Calculated properties

crystal, symmetry, case, functional, formation energy from the elements [eV per atom], measured
CoS2, P-3m1, -, r2SCAN+rVV10, -0.4, "CoS2 (Pa-3): formation enthalpy -153 kJ/mol, or -0.529 eV per atom"
ZrNb2Fe5, R-3m, -, r²SCAN, 0.0, -
GaZnN₂, R3̄m, -, r²SCAN, 0.0, -
PtSrSe₂, P2₁/c, -, r²SCAN, -1.3, -
La3MoO6, P-1, -, r²SCAN, -3.2, -
AlLiH₄, P2/c, -, r²SCAN, -0.2, AlLiH4 (P21/c): formation enthalpy -116.3 kJ/mol (298.15 K)
Tc₅Ba₆O₁₈, R3̄m, -, GGA-PBEsol, -2.2, -
Ni5HfO4(BO3)2, Pnma, -, r2SCAN+U, -2.1, -
TiBe₃MgB₃P₃O₁₈, P6̄c2, -, HSE, -2.6, -
Sc₂YO₄, Pm, -, r²SCAN, -3.6, -
MoY₂O₅, P4/m, -, r²SCAN, -3.2, -
GaRuYSb₃, P4/nmm, -, r2SCAN+rVV10, -0.6, -
KGaTe2, Fdd2, -, r2SCANh, -0.8, -
AlPtMn₂, P6₃/mmc, -, r²SCAN, -0.6, -
IrNi₂Fe₂, Pmma, -, r²SCAN, -0.1, -
MgF2, Pa-3, -, r2SCAN0, -3.9, "MgF2 (sellaite, P42/mnm): formation enthalpy -1102 kJ/mol (298 K)"
TaAgSb₂S₆, P2₁/c, -, r2SCAN+rVV10, -0.5, -
PtN₂O₇, P1̄, -, r2SCAN+rVV10, -0.3, -
Sn₂GeO₄, P1̄, -, r2SCAN+rVV10, -1.6, -
GaHf₂N, P6₃/mmc, -, r²SCAN, -1.2, -
Zn₄Pd₃Co₂, P3̄m1, -, r²SCAN, -0.3, -
Nb₂SrBa₂As₄, C2/m, -, r²SCAN, -1.0, -
SbO2, P1, no spin, r²SCAN, -1.4, "Sb2O4 (phase not stated): formation enthalpy -907.5 kJ/mol, or -1.568 eV/atom (298 K)"
SnGa₂Fe, P4/nmm, -, r²SCAN, 0.0, -